According to r2SCAN0, yellow indium(I) chloride (at the r2SCAN+rVV10 geometry) has a calculated bandgap energy of 3.43 eV.
According to B3LYP, alpha-rhodium(III) oxide has a calculated bandgap energy of 2.75 eV. In experiments on it, the band gap is 1.4 eV (I).
At the HSEsol level, farringtonite magnesium phosphate [P2₁/c, No. 14] shows a calculated bandgap energy of 7.10 eV.
At the B3LYP level, double perovskite strontium aluminum niobate shows a calculated bandgap energy of 4.87 eV.
At the BLYP level, argyrodite Ag₈GeS₆ (remark: it relaxed far from the starting structure) shows a calculated bandgap energy of 0.55 eV. When it is measured, the band gap is 1.39 eV (single crystal, photocurrent quantum yield spectra).
At the B3LYP level, corundum-type Mg₄O₉Ta₂ (structure relaxed at the r²SCAN level) shows a calculated bandgap energy of 6.28 eV.
According to HSE06 with spin-orbit coupling, rutile magnesium fluoride (structure relaxed at the r²SCAN level) has a calculated bandgap energy of 9.47 eV. Measurements on it find a band gap of 12.2 eV.
According to HSE06 with spin-orbit coupling, Cu3SbSe3 [Pnma] (on the r2SCAN structure) has a calculated bandgap energy of 1.27 eV. When it is measured, the band gap is 0.95 eV (powder, 295 K, optical absorption edge).
At the PBE0 level, YInO3 [P63cm] shows a calculated bandgap energy of 4.32 eV. In experiments on YInO3 (P63cm), the band gap is 3.8 eV (powder, diffuse reflectance edge).
At the HSE level, double perovskite CaO₆Sr₂W [P2₁/c, No. 14] (structure relaxed at the r²SCAN level) shows a calculated bandgap energy of 4.64 eV. In experiments on CaO6Sr2W (P21/c), the band gap is 3.51 eV (double perovskite, powder, optical gap quoted from earlier work).
According to r²SCAN, Cl₃HgTl [Pnma, No. 62] has a calculated bandgap energy of 3.06 eV. When it is measured, the band gap is 2.74 eV (single crystal, 292 K, optical absorption edge).
At the G₀W₀@r2SCAN, plus r2SCAN's shift by spin-orbit coupling level, zinc aluminate spinel (structure relaxed at the r²SCAN level) shows a calculated bandgap energy of 7.21 eV.
According to DD-r2SCANH with spin-orbit coupling, β-SrCN2 [R-3m] (on the r2SCAN structure) has a calculated bandgap energy of 5.78 eV.
At the r2SCANh level, TaCl₃ (tantalum trichloride) [C2/m, No. 12] shows a calculated bandgap energy of 1.27 eV.
According to HSEsol, inyoite (CaB₃O₃(OH)₅·4H₂O) has a calculated bandgap energy of 6.92 eV.
At the DFT-LDA level, Eu₃In₂P₄ [Pnnm, No. 58] shows a calculated bandgap energy of 0.00 eV. Experiment gives Eu3In2P4 (Pnnm) a band gap of 0.5 eV (approximate, from Eg/2kT fit over 130-300 K, resistivity vs temperature).
At the r2SCAN+rVV10 level, Sm2Mn3Sb4S12 [C2/m] (remark: 4f levels left out) shows a calculated bandgap energy of 1.08 eV. In the lab, Sm2Mn3Sb4S12 (C2/m) shows an optical gap of 1.5 eV.
According to r2SCAN with spin-orbit coupling, cesium silver antimony chloride double perovskite [Fm3̄m, No. 225] (at the r2SCAN+rVV10 geometry) has a calculated bandgap energy of 1.54 eV.
At the HSEsol level, orthorhombic barium orthosilicate [Pnma, No. 62] shows a calculated bandgap energy of 6.42 eV.
At the HLE17 level, chalcopyrite LiGaTe2 [I-42d] (on the r2SCAN+rVV10 structure) shows a calculated bandgap energy of 2.09 eV. Measurements on it find a band gap of 2.31 eV (chalcopyrite).
According to G₀W₀@r2SCAN, plus r2SCAN's shift by spin-orbit coupling, Cs3Sb2I9 [P-3m1] (on the r2SCAN+rVV10 structure) has a calculated bandgap energy of 2.24 eV. Experiment gives it a band gap of 2.05 eV (layered perovskite).
According to PBEsol-1/2, ZnCo2O4 [Fd-3m] (on the r2SCAN+U structure) has a calculated bandgap energy of 1.04 eV. Measurements on ZnCo2O4 (Fd-3m) find a band gap of 1.3 eV (film, x-ray photoemission and absorption with optical spectroscopy).
According to optB88-vdW, Cs2AgInCl6 double perovskite [Fm-3m] has a calculated bandgap energy of 0.89 eV.
At the r2SCAN0 level, neodymium orthoferrite perovskite (r2SCAN+U relaxed structure) (remark: 4f levels left out) shows a calculated bandgap energy of 5.10 eV. Experiment gives it an optical gap of 2.06 eV (orthorhombic).